Rb3TeO3F3 (R3) was studied in DFT (PBEsol), where its static k value equals 8.

SrCa3Mg2Se6 (C2) was studied in DFT (PBEsol), where its static k value equals 25.

Within DFT (PBEsol), rhombohedral Rb<sub>3</sub>K<sub>3</sub>Te<sub>2</sub>SSe<sub>3</sub> (R3) (remark: doubtful) is found to have a static k value of 7.

Within r2SCAN meta-GGA, tetragonal Ca<sub>2</sub>ZnWO<sub>6</sub> (I4/m) (remark: doubtful: two programs disagree under PBEsol) is found to have a static k value of 53.

Within DFT-LDA, Ca3PBr3 (Pm-3m) (-1.5% uniaxial strain along [001], other dimensions held) (remark: doubtful) is found to have a static k value of 11.

Na2MgZrS4 (P2/m) was studied in r2SCAN meta-GGA, where its static k value equals 21.

Within DFT (PBEsol), triclinic KAgCaSeS (P-1) is found to have a static k value of 10.

Within r2SCAN meta-GGA, Cs3Ag3P2 (R-3m) is found to have a static k value of 11.

Within DFT (PBEsol), orthorhombic BeZn<sub>3</sub>SeS<sub>3</sub> (Pmm2) is found to have a static k value of 9.

trigonal CaMgO<sub>2</sub> (P3<sub>1</sub>21) was studied in DFT (PBEsol), where its static k value equals 18.

hexagonal SiSn (P6<sub>3</sub>mc) was studied in r2SCAN meta-GGA (remark: doubtful), where its static k value equals 15.

Within r2SCAN meta-GGA, orthorhombic BaZnTe2O7 (#40) (at 7.5 GPa) is found to have a static k value of 13.

tetragonal In<sub>2</sub>GaAlP<sub>4</sub> (I-4) was studied in DFT (PBEsol), where its static k value equals 13.

hexagonal MgS (P6<sub>3</sub>mc) (at a pressure of 10 GPa) was studied in r2SCAN meta-GGA, where its static k value equals 6. When MgS (rock salt, Fm-3m) at ambient pressure is measured, the static permittivity is 11.

Within DFT (PBEsol), Sb2GeO5 (Cmc21) is found to have a static k value of 34.

Within r2SCAN meta-GGA, rhombohedral K<sub>3</sub>Ag<sub>3</sub>Bi<sub>2</sub> (R-3m) is found to have a static k value of 14.

Within r2SCAN meta-GGA, orthorhombic BeHF (I2<sub>1</sub>2<sub>1</sub>2<sub>1</sub>) ((100) plane strained biaxially by -1%) is found to have a static k value of 4.

Within r2SCAN meta-GGA, monoclinic Ca<sub>3</sub>WO<sub>6</sub> (P2<sub>1</sub>/c) (sheared by +2.25% between the [100] and [010] axes) is found to have a static k value of 25. Measurements on unstrained Ca3WO6 (P21/c) find a static permittivity of 15.3 (polycrystal, microwave dielectric measurement).

monoclinic CsGaTe<sub>2</sub> (C2/c) (constrained to the CsGaSe<sub>2</sub> lattice) was studied in DFT (PBEsol) (remark: doubtful), where its static k value equals 11.

monoclinic NaZrO<sub>3</sub> (C2/m) was studied in DFT (PBEsol), where its static k value equals 16.

monoclinic In<sub>2</sub>Ga<sub>2</sub>Se<sub>3</sub>S (Pm) was studied in DFT (PBEsol) (remark: doubtful), where its static k value equals 17.

Within DFT (PBEsol), Li3As (Pm-3n) (remark: doubtful) is found to have a static k value of 17.

orthorhombic ScGaAl<sub>3</sub>N<sub>5</sub> (Imm2) was studied in DFT (PBEsol), where its static k value equals 10.

Cs2K2ZnP2 (R-3m) (+1.5% biaxial strain in the (11-20) plane, other dimensions held) was studied in DFT (PBEsol) (remark: doubtful), where its static k value equals 10.